| compound | symmetry | theory | remark | result | measured |
|---|---|---|---|---|---|
| TiSrO3 | P63/mmc, hexagonal | r²SCAN | has imaginary modes; without LO-TO splitting | highest Γ-point phonon frequency 869 cm^-1 | TiSrO3 (cubic perovskite, Pm-3m): highest zone-centre phonon = 546 cm⁻¹ (earlier experimental reports) |
| Ni9Mg2Y | R-3m, rhombohedral | r²SCAN | - | maximum phonon frequency 348 cm^-1; mean phonon frequency 197 cm^-1; Debye temperature ΘD based on the mean phonon frequency ⟨ω⟩ 378 K; largest gap in the phonon spectrum 0 cm^-1; E_ZPE 36.6 meV/atom; cV(298 K) 0.414 J/g·K | - |